## ordered Mg0.5Hg0.5S (space group P-4m2, tetragonal)
r2SCANh results
calculated direct band gap: 2.10 eV
ρ: 4.98 g cm⁻³
decomposition energy (negative if stable): 34 meV atom⁻¹

## Ba2U2O7 (space group Imma)
HSE06 results
calculated direct band gap: 3.63 eV
ρ: 7.58 g cm⁻³
decomposition energy (negative if stable): -89 meV atom⁻¹

## Sr3Mg8Sc(PO4)8 (space group P3, trigonal)
PBE0 results
calculated direct band gap: 1.84 eV
ρ: 2.97 g cm⁻³
decomposition energy (negative if stable): 50 meV atom⁻¹

## Cs2BaCl4 (space group I-42d, tetragonal)
HSE06 results
calculated direct band gap: 6.46 eV

## MgZrN2 (space group I4_1/amd, tetragonal)
HSE06 results
calculated direct band gap: 1.59 eV

## Cu2CdSn3S8 (space group R-3m)
HSE06 results
calculated direct band gap: 1.69 eV
bandgap calculated with spin–orbit coupling (SOC): 1.50 eV

## Ba2AuBi (space group Fm-3m)
HSE06 results
calculated direct band gap: 1.18 eV
bandgap calculated with spin–orbit coupling (SOC): 0.58 eV

## ScInSe3 (space group Cmc21)
HSE06 results
calculated direct band gap: 1.96 eV
bandgap calculated with spin–orbit coupling (SOC): 1.41 eV

## K2NiF4-type barium orthostannate
r2SCANh results
calculated direct band gap: 4.72 eV
bandgap calculated with spin–orbit coupling (SOC): 4.37 eV
ρ: 6.65 g cm⁻³
decomposition energy (negative if stable): -30 meV atom⁻¹
experiment: Ba2SnO4 (I4/mmm): density 6.4 g/cm³ (nanostructure, experimental, nanocrystalline powder, hydrostatic in toluene)

## calcium sulphate (space group I4_1/amd, tetragonal)
HSE06 results
calculated direct band gap: 8.03 eV

## Cu7In9S16 (space group I-4, tetragonal), treated as non-magnetic
r2SCANh results
calculated direct band gap: 1.07 eV
ρ: 4.66 g cm⁻³

## Tb(SeO3)Br (space group Pnma, orthorhombic)
HSE06 results
remark: 4f levels left out
calculated direct band gap: 5.55 eV

## NdScO3 (space group Pnma)
HSE06 results
remark: 4f levels left out
calculated direct band gap: 6.16 eV
experiment: NdScO3 (Pnma): optical gap 5.52 eV (extrapolated as a direct edge, at an unstated temperature, by spectroscopic ellipsometry, on a film)

## CaCdHf2O6 (space group R3, rhombohedral)
HSE06 results
calculated direct band gap: 5.40 eV

## SrWN3 (space group P21/c)
HSE06 results
calculated direct band gap: 2.17 eV
bandgap calculated with spin–orbit coupling (SOC): 2.17 eV

## KBiP2S6 (space group P2_1, monoclinic)
HSE06 results
calculated direct band gap: 3.14 eV
bandgap calculated with spin–orbit coupling (SOC): 2.29 eV
experiment: optical gap 2.3 eV (give or take 0.1, at room temperature, by diffuse reflectance, on a powder)